When antifluorite Li2S (Fm-3m) is calculated with PET-MAD-S 1.6 (machine-learned potential), the volume is 15.3 Å³/atom. When it is measured, the volume is 15.62 Å³/atom (diffraction).
When NaLiB2O4 (I-4) (at 3 GPa) is calculated with PET-MAD-S 1.6 (machine-learned potential), the volume is 7.7 Å³/atom.